{"formula": "TiFeCoSi", "sg": "P42/mmc", "xc": "GGA-PBEsol", "crystal density [g cm⁻³]": 6.971, "mean nearest-neighbor separation [angstrom]": 2.461}
{"formula": "InB₂As₃", "sg": "P6₃/m", "xc": "r2SCAN+rVV10", "crystal density [g cm⁻³]": 4.727, "mean nearest-neighbor separation [angstrom]": 2.056, "length of lattice vector a [angstrom]": 6.377, "unit-cell edge length c [angstrom]": 7.206, "As-site bond length averaged over the 2 nearest neighbours [angstrom]": 1.971}
{"formula": "Sn₄Ag₂Cu", "sg": "C2/m", "xc": "r²SCAN", "crystal density [g cm⁻³]": 8.093, "mean nearest-neighbor separation [angstrom]": 2.734, "length of lattice vector a [angstrom]": 12.90, "b-axis length [angstrom]": 4.300, "unit-cell edge length c [angstrom]": 5.820, "∠(a, c) of the conventional cell [degrees]": 106.5}
{"formula": "NbCuAl", "sg": "Imma", "xc": "r²SCAN", "crystal density [g cm⁻³]": 7.000, "mean nearest-neighbor separation [angstrom]": 2.609, "length of lattice vector a [angstrom]": 4.926, "b-axis length [angstrom]": 5.080, "unit-cell edge length c [angstrom]": 6.956, "Nb-site bond length averaged over the 16 nearest neighbours [angstrom]": 2.949}
{"formula": "BaIn2SnO6", "sg": "R-3", "xc": "r²SCAN", "crystal density [g cm⁻³]": 5.727, "mean nearest-neighbor separation [angstrom]": 2.170, "length of lattice vector a [angstrom]": 5.562, "unit-cell edge length c [angstrom]": 18.89, "Ba-site bond length averaged over the 6 nearest neighbours [angstrom]": 2.730}
{"formula": "Cs2KCrF6", "sg": "Fm-3m", "xc": "r²SCAN", "crystal density [g cm⁻³]": 4.306, "mean nearest-neighbor separation [angstrom]": 2.243, "length of lattice vector a [angstrom]": 8.989, "Cr-site bond length averaged over the 6 nearest neighbours [angstrom]": 1.925, "experiment": "a = 9.004 Å (diffraction)"}
{"formula": "SnPbS₂", "sg": "P-1", "xc": "r2SCAN+rVV10", "crystal density [g cm⁻³]": 6.455, "mean nearest-neighbor separation [angstrom]": 2.646, "length of lattice vector a [angstrom]": 7.365, "b-axis length [angstrom]": 7.508, "unit-cell edge length c [angstrom]": 8.356, "S-site bond length averaged over the 5 nearest neighbours [angstrom]": 2.898, "experiment": "SnPbS2 (teallite, Pnma): density 6.36 g/cm³ (measured specific gravity)"}
{"formula": "FeB-type hafnium monosilicide", "xc": "GGA-PBEsol", "remark": "doubtful", "crystal density [g cm⁻³]": 10.29, "experiment": "density 10.27 g/cm³ (FeB type)"}